tetragonal Fe2B (I4/mcm)
functional: vdW-DF-cx
average volume per atom: 8.7 Å³ per atom
observed: volume = 9.24 Å³/atom (diffraction)

SnNb2O6 (C2/c)
functional: LAK
average volume per atom: 13.4 Å³ per atom
observed: volume = 12.87 Å³/atom (diffraction)

cubic vacancy-ordered double perovskite rubidium hexaiodotellurate
functional: r2SCAN
average volume per atom: 45.4 Å³ per atom

CeAl2 (Fd-3m)
functional: BLYP
average volume per atom: 22.2 Å³ per atom
observed: volume = 21.74 Å³/atom (diffraction)